DFT results

We ran LDA on Cd4SbAsBr2 (I-4) (remark: doubtful: it includes the strain energy of another functional's geometry) and found that its formation energy is -0.33 eV per atom. When TaMoN2 (P321) is calculated with PET-OMAD-S (machine-learned potential), the lowest optical phonon at the zone centre (negative if imaginary) is 116.3 cm⁻¹. When Hf2SnS2Se4 (P3m1) is calculated with PET-OMAD-S+D3(BJ) (machine-learned potential), the formation energy is -1.09 eV per atom. As measured, unstrained Bi4O7 (P-1) has a band gap of 1.82 eV (powder, UV-vis diffuse reflectance). When Bi4O7 (P-1) (ε_biax = +1% in the (001) plane) is calculated with GW (G0W0@r2SCAN), the calculated smallest direct gap is 2.569 eV. In the lab, GeTe (R3m) shows a formation enthalpy of -33.5 kJ/mol. When cubic germanium(II) telluride (Fm-3m) is calculated with SG4, the formation energy is -0.11 eV per atom. We ran PET-MAD-S 1.6 (machine-learned potential) on NbMo3 (P4/mmm) and found that its highest zone-centre vibration of the computed cell is 230.3 cm⁻¹. When Zr5TaIr2 (P-4m2) is calculated with r2SCAN, the volume is 19.2 Å³ per atom. When AuZn (Pmma) is calculated with HSE06 (remark: doubtful), the density of states within about 0.4 eV of the Fermi level is 0.200 states/eV per atom and the highest zone-centre vibration of the computed cell is 168.7 cm⁻¹. We ran PBEsol on SnSi3Ge6 (Cm) (pressure: 8 GPa) (remark: without LO-TO splitting) and found that its highest zone-center phonon frequency is 438 cm⁻¹. When InGa5Te3Se3 (Cm) (+1% uniaxial strain along [010]) is calculated with HSE06+D3(BJ), the calculated smallest direct gap is 1.538 eV, the energy relative to the unstrained cell is 0.598 meV/atom and the uniaxial stress, positive in tension is 0.712 GPa. When Mg3CdO4 (P3m1) is calculated with PBEsol (remark: doubtful), the static dielectric constant is 7.1. We ran r2SCAN on PtGaAgZn (P4mm) and found that its volume is 15.9 Å³ per atom.